Computed values

## P4Se4 (C2/c)
r2SCAN+D4 results
theoretical density: 3.53 g/cm^3
formation energy with respect to competing phases: 56 meV/atom

## BaPt2Ga (P63/mmc)
r²SCAN results
heat of formation: -0.8 eV atom⁻¹

## AlCoGdLaO6 (Pm)
r2SCAN+U results
cell volume per atom: 11 Å3/atom

## ordered Na1.5Li0.5GeO3 (P21)
r²SCAN results
cell volume per atom: 13 Å3/atom

## YRb3F6 (Fm-3m)
r²SCAN results
heat of formation: -3.5 eV atom⁻¹

## Sn2Ni2VTa (P63/mmc)
r²SCAN results
elastic shear modulus: 76 GPa
tensile modulus: 197 GPa

## TlLiK2Cl6 (Fm-3m), gap: HSE06, wavelength: 589, thickness: 500
an independent-particle absorption spectrum (r2SCAN+rVV10, shifted to HSE06's gap) results
calculated energy of the absorption threshold above the fundamental gap: 0.48 eV
polarization anisotropy of the absorption onset: 0.00 eV
linear absorption coefficient at a wavelength of 589 nm: 0.00 per μm
photovoltaic efficiency limit for an absorber thickness of 500 nm: 1.4 %
optical constant n at 589 nm: 1.83
birefringence (λ = 589 nm): 0.000

## Sr3Co2O7H2 (P-1)
r2SCAN+rVV10 results
heat of formation: -2.1 eV atom⁻¹

## chromium oxyhydroxide (CrO(OH)) (P213)
GGA-PBE results
magnetic moment per atom: 0.0 μ_B/atom

## CoMoTeO6 (P21212)
GGA-PBE results
maximum on-site magnetic moment: 2.45 μB
magnetic polarization J: 0.00 T
energy of the lowest non-ferromagnetic order relative to the ferromagnetic state: -40 meV per magnetic atom
measured: ordered moment = 3.444 μB (single crystal, for Co, 5 K, single-crystal neutron diffraction)

## Hg2AgNaF6 (R3)
r²SCAN results
longitudinal sound velocity along the fastest direction: 3.52 km/s

## OsLi2F6 (P42/mnm)
r²SCAN results
maximum on-site magnetic moment: 1.00 μB
magnetic polarization J: 0.00 T
energy of the lowest non-ferromagnetic order relative to the ferromagnetic state: -1 meV per magnetic atom

## Al2MnTh (Cmcm)
r²SCAN results
magnetic moment per atom: 0.0 μ_B/atom

## MnF2 (Pbcn)
a study of an altermagnet's splitting in HSE06 (with r2SCAN+rVV10's k-mesh correction) results
remark: from a coarse k-mesh
HSE06 mean altermagnetic band splitting: 0.030 eV

## BiAcBa2O6 (Pc)
HSE06 results
calculated smallest direct band-gap energy Eg,dir: 3.84 eV

## mercurous chloride (HgCl) (C2/c)
r2SCAN+rVV10 results
cell volume per atom: 27 Å3/atom
measured: HgCl (I4/mmm): volume = 27.35 Å³/atom (diffraction)

## NaScSi2O6 (Pbcn)
r²SCAN results
theoretical density: 3.20 g/cm^3
formation energy with respect to competing phases: 10 meV/atom
cohesive energy Ec: 6.30 eV atom⁻¹

## Tl4Ir4Ba3 (I-43m)
r²SCAN results
cell volume per atom: 27 Å3/atom

## sodium cuprate(III) (NaCuO2) (Fd-3m)
r²SCAN results
theoretical density: 4.96 g/cm^3
formation energy with respect to competing phases: 65 meV/atom
cohesive energy Ec: 3.76 eV atom⁻¹

## PtOsTiMg (F-43m)
GGA-PBE results
cell volume per atom: 15 Å3/atom

## LiVN2 (Cc)
r²SCAN results
magnetic moment per atom: 0.0 μ_B/atom

## CaLiN (Pnma)
diffusion Monte Carlo on cohesion (with LDA's fixed nodes, against r2SCAN) results
DMC correction to the cohesive energy: -0.10 eV atom⁻¹

## rubidium tetrabromopalladate (Rb2PdBr4) (C2/m)
r²SCAN results
cell volume per atom: 37 Å3/atom

## Ag2GeS3 (Cmc21)
r²SCAN results
magnetic moment per atom: 0.0 μ_B/atom

## Pd2MnF6 (P-31m), element: Pd
r2SCAN+U+V results
average linear-response Hubbard U (r2SCAN): 4.08 eV
r2SCAN linear-response inter-site V averaged over the ligands: 0.82 eV

## SnSrNaK (F-43m)
HSE06 results
calculated smallest direct band-gap energy Eg,dir: 1.30 eV

## cesium thallium trichloride (CsTlCl3) (Fm-3m)
rev-vdW-DF2 results
heat of formation: -1.5 eV atom⁻¹

## NdTeI (Pmmn)
GGA-PBE results
cell volume per atom: 47 Å3/atom

## BaAl2 (P6/mmm)
r²SCAN results
heat of formation: -0.3 eV atom⁻¹

## TlBiOF2 (P4/nmm)
optB86b-vdW results
cell volume per atom: 19 Å3/atom

## AlMg2LiF8 (P312), gap: HSE06, wavelength: 200, thickness: 500
r²SCAN results
calculated Kane energy at the minimum direct band gap: 2.75 eV

## δ-aluminum oxyhydroxide (Pmn21)
GGA-PBE results
bulk modulus B: 151 GPa
measured: bulk modulus = 152 GPa (powder, static compression)